Computed values

According to r2SCAN+D3(BJ), Sr4Te2Br3Cl in Cm has a volume of 34.2 Å^3/atom.

According to HISS, BaAu$_2$P$_4$ in Fddd (under biaxial strain of -1% in the (010) plane) has a volume of 23.2 Å^3/atom. Experiment gives unstrained BaAu2P4 (Fddd) a volume of 22.54 Å³/atom (293 K, diffraction).

At the PBEsol+D3 level, B2PAs in I-42d (-3% uniaxial strain along [110]) shows a volume of 12.1 Å^3/atom.

According to DFT-r2SCAN, ThSi2-type BaGe$_2$ has a volume of 28.2 Å^3/atom. When it is measured, the volume is 27.76 Å³/atom (diffraction).

At the DFT-PBEsol level, BiSc$_3$In$_2$N$_6$ in P3m1 shows a volume of 12.4 Å^3/atom.

At the PET-OMat-S (machine-learned potential) level, zinc-blende SnGe (under biaxial strain of +1.5% in the (001) plane) shows a volume of 30.4 Å^3/atom.

According to rVV10, Li$_2$HfCl$_6$ in R$\bar{3}$ (-3% uniaxial deformation along [11$\bar{2}$0]) has a volume of 22.0 Å^3/atom.

At the BEEF-vdW level, MgZnPbSnS$_4$ in P2/m shows a volume of 22.0 Å^3/atom.

According to DFT-PBEsol, Pt$_2$Ag$_3$Au$_3$ in Fmmm has a volume of 16.3 Å^3/atom.

According to r2SCAN+rVV10, Si$_2$GeSSe$_5$ in P3m1 has a volume of 21.6 Å^3/atom.

According to DFT (LDA), MgScTi$_2$N in P4/mmm has a volume of 14.9 Å^3/atom.

At the rMS-RPBEl level, La$_2$AuGe in Amm2 shows a volume of 27.5 Å^3/atom.

According to DFT-HSE06, Zr2Pd in Fmmm has a volume of 20.0 Å^3/atom. When Zr2Pd (I4/mmm) is measured, the volume is 19.87 Å³/atom (diffraction).

At the SevenNet-l3i5 (machine-learned potential) level, VSe in Pnma shows a volume of 15.9 Å^3/atom. Experiment gives VSe (P63/mmc) a volume of 16.59 Å³/atom (diffraction).

According to PET-OMAD-S (machine-learned potential), Ga$_2$S$_2$Se in I4$_1$md has a volume of 24.5 Å^3/atom.

At the SCAN+rVV10 level, BaSrCdB$_2$O$_6$ in Cm shows a volume of 12.9 Å^3/atom.